B27 titanium monosilicide by PBE => a-axis length 6.534 Å, lattice constant b 3.648 Å, c-axis lattice parameter 5.008 Å, density ρ 4.226 g/cm3, mean nearest-neighbour distance 2.488 Å, minimum atomic pair distance r_min 2.408 Å; vs experimental value: a = 6.55, b = 3.64, c = 4.99 Å (published cell of synthetic TiSi, on the paper's own axes), density = 4.32 g/cm³ (X-ray)
Co₃Ni₃Sb₂ (#99), Cu substituting for Ni (Cu_Ni) (next to 4 Co, 4 Ni and 4 Sb), 8.33% Cu-doped by PBEsol => a-axis length 3.677 Å, c-axis lattice parameter 7.290 Å, mean dopant-site bond length (CN = 12) 2.604 Å, relative change in volume per atom 0.410 %